Computed values

Formula, Symmetry, System, experiment, Functional, Atomic volume [A^3/atom]
CsRbLi4BiSb, Pmm2, at 4 GPa, -, vdW-DF2, 27.8
MgHfN2, R-3m, -, -, r²SCAN, 11.1
trigonal SrCa2Bi2, No. 164, -, -, DFT-LDA, 35.5
BaPbTe2, R3m, -, -, PET-MAD-S 1.6 (machine-learned potential), 39.1
FeB-type hafnium monosilicide, -, pressure: 5 GPa, HfSi (Pnma) at ambient pressure: volume = 16.97 Å³/atom (diffraction), r2SCAN-L, 16.4
cubic ordered Mg0.75Zn0.25O, No. 215, -, -, GGA-PBEsol, 11.9
8H-carborundum, -, -3% [1-100] uniaxial strain, "unstrained SiC (8-layer polytype, P63mc): volume = 10.34 Å³/atom (diffraction)", r2SCAN+D3(BJ)-ATM, 10.0
trigonal BaCd2O3, No. 164, -, -, PET-OMAD-S (machine-learned potential), 15.1
tetragonal LiAgGa2Se4, No. 82, -, -, N12, 23.8
orthorhombic Ir2RhAl3, No. 65, (001) in-plane biaxial strain of -2%, -, HSE, 12.9
Cs2Pd2PtSe4, Fmmm, -, -, r²SCAN, 29.7
RbCsCaH4, I4mm, -, -, PET-MAD-S 1.6 (machine-learned potential), 22.4
orthorhombic BaAg2SiSe4, No. 23, -, -, DFT-LDA, 24.4
orthorhombic Cs2InP, No. 38, -, -, revTPSS, 41.7
orthorhombic Ta2MnVPt4, No. 65, -, -, SevenNet-l3i5 (machine-learned potential), 15.4
rhombohedral SbScO3, No. 160, -, -, vdW-DF-cx, 14.5